DFT results

1. rhombohedral KScIn2Br6 (space group R3), ordered R3 structure with 70% unlike-atom pairs: MACE-MPA-0 (machine-learned potential) (remark: doubtful: a label or description may not fit the structure that was computed) total energy with respect to the R3 configuration with 100% unlike-atom pairs -0.690 meV/atom
2. orthorhombic Au2GeSe3 (space group Cmc21), +1.5% (100) biaxial strain: rev-vdW-DF2 volume per atom 25.8 A^3/atom
3. tetragonal Ba2OsP2 (space group I4/mmm), under an applied pressure of 4 GPa: TM D(E) averaged from about 0.2 eV below to about 0.2 eV above EF 0.407 states/eV per atom, degree of spin polarisation around EF -44.75 %, maximum site-projected spin moment 0.300 μB
4. tetragonal Cd2GeSe4 (space group I-42m): MS1 (remark: doubtful: it includes the strain energy of another functional's geometry) heat of formation -0.46 eV atom⁻¹
5. orthorhombic C2N2Se (space group Cmce), under an applied pressure of 2 GPa: HSE06+D3(BJ) (remark: without LO-TO splitting) highest optical phonon frequency at Γ 2332 cm⁻¹
6. tetragonal FeZn2Ag (space group P4/mmm): PBEsol volume per atom 13.6 A^3/atom
7. rocksalt SrO: r2SCAN+D3(BJ) hole effective mass (harmonic mean over directions) 0.879 m₀, Hill-averaged shear modulus GH 61.84 GPa, modulus of elasticity (Hill average) 152.8 GPa, polycrystalline Poisson's ratio ν (Hill average) 0.236, longitudinal acoustic velocity (polycrystalline average) 5.956 km/s, polycrystalline transverse sound velocity 3.502 km/s [expt.: shear modulus = 59 GPa (rocksalt), Young's modulus = 142.3 GPa (300 K, Hill average of single-crystal elastic constants), Poisson's ratio = 0.212 (rock salt, single crystal, 300 K, Hill average from single-crystal constants, ultrasonic pulse), longitudinal speed of sound = 5.674 km/s (rock salt, single crystal, 300 K, Hill average from single-crystal constants, ultrasonic pulse), transverse speed of sound = 3.43 km/s (rock salt, single crystal, 300 K, Hill average from single-crystal constants, ultrasonic pulse)]
8. Fe2Pt (space group Fd-3m), spins parallel: LDA D(E) averaged from about 0.2 eV below to about 0.2 eV above EF 0.975 states/eV per atom, maximum site-projected spin moment 2.042 μB
9. orthorhombic K2TlAs (space group Amm2): PBEsol volume per atom 35.3 A^3/atom
10. monoclinic C16H8Br8GaS4Se8 (space group C2/c), +1% uniaxial deformation along [001]: r2SCAN+D3(BJ)-ATM theoretical Eg 0.00 eV
11. Cu2HgSiS4 (space group I-42m), at 2 GPa: PET-MAD-S 1.6+D3(BJ) (machine-learned potential) volume per atom 18.4 A^3/atom
12. tetragonal MgAu5P (space group P4/mmm): r²SCAN volume per atom 17.8 A^3/atom
13. Cs2PbSi (space group Cmcm): optB88-vdW (remark: doubtful: it relaxed to a cell whose proportions differ from the given one's by over 8%) heat of formation 0.08 eV atom⁻¹
14. trigonal ordered SnZnSe1.75Te0.25 (space group P3m1), lattice fixed to that of Hg4Zn4Se7Te: AM05 D(E) averaged from about 0.4 eV below to about 0.4 eV above EF 0.159 states/eV per atom
15. tetragonal Pb2SnTi3O9 (space group P4/mmm): r²SCAN lattice constant a 3.933 angstrom, cell parameter along the c axis 11.80 angstrom, mass density 7.467 g/cm³, average nearest-neighbor distance 2.126 angstrom
16. rhombohedral NbMoN2 (space group R-3m), under an applied pressure of 6 GPa: optB88-vdW theoretical Eg 0.00 eV
17. trigonal CsPbInCl6 (space group P312), -1.5% (0001) biaxial strain: HSE06 volume per atom 37.4 A^3/atom
18. monoclinic Ni2Pd8Ga (space group C2/m), treated as non-magnetic: r²SCAN (remark: doubtful: it includes the strain energy of another functional's geometry) energy with respect to the ferromagnetically initialized state 265.4 meV per Ni atom
19. cubic LuCu6O8 (space group Fm-3m): r²SCAN heat of formation -1.23 eV atom⁻¹
20. trigonal V4Mo3Ir2 (space group P-3m1), under an applied pressure of 8 GPa: r²SCAN lattice constant a 4.266 angstrom, cell parameter along the c axis 7.860 angstrom, mass density 11.74 g/cm³, average nearest-neighbor distance 2.570 angstrom, Ir-site bond length averaged over the 14 nearest neighbours 2.786 angstrom
21. rhombohedral CrNiF6 (space group R-3), -3% (0001) biaxial strain, out-of-plane dimension fixed: r²SCAN maximum site-projected spin moment 1.821 μB, ΔE vs. the undeformed cell 5.749 meV/atom, average in-plane stress (tensile positive) -3.021 GPa
22. tetragonal MgGeS2 (space group P4/mmm): r²SCAN Hill-averaged shear modulus GH 51.90 GPa, modulus of elasticity (Hill average) 126.1 GPa, c11 142.8 GPa, c12 53.53 GPa, c13 25.45 GPa, c33 169.6 GPa
23. hexagonal perovskite BaNiO3, +1% (0001) biaxial strain: PBEsol volume per atom 13.1 A^3/atom [expt.: unstrained BaNiO3 (P63/mmc): volume = 13.20 Å³/atom (diffraction)]
24. orthorhombic Ag2SnPbTe4 (space group Fmm2): r²SCAN theoretical Eg (direct) 1.098 eV
25. Ge5Si4C3 (space group Pm): MS2 D(E) averaged from about 0.4 eV below to about 0.4 eV above EF 0.060 states/eV per atom
26. tetragonal LaMnRuP2 (space group I-4m2): PBEsol volume per atom 16.2 A^3/atom
27. tetragonal Zr2CoPtCu2Sn2 (space group P-4m2): r²SCAN heat of formation -0.42 eV atom⁻¹
28. MnC18N5H16O4 (space group P-1): rVV10 min. optical phonon freq. at Γ (imag. as negative) 27.16 cm⁻¹
29. orthorhombic ordered Cr2FeAl0.5Ga0.5 (space group Pmmn), -3% (010) biaxial strain: PET-OMAD-S (machine-learned potential) volume per atom 10.8 A^3/atom
30. Zr3S2Se2Te2 (space group P-3m1): BEEF-vdW volume per atom 28.4 A^3/atom
31. rhombohedral Mg2AlBiO6 (space group R3): HSE06 theoretical Eg (direct) 3.014 eV, median energy of optical transitions 8.877 eV
32. orthorhombic TiWPt2Al4 (space group Pmm2): EAM (force field) bulk modulus B 122 GPa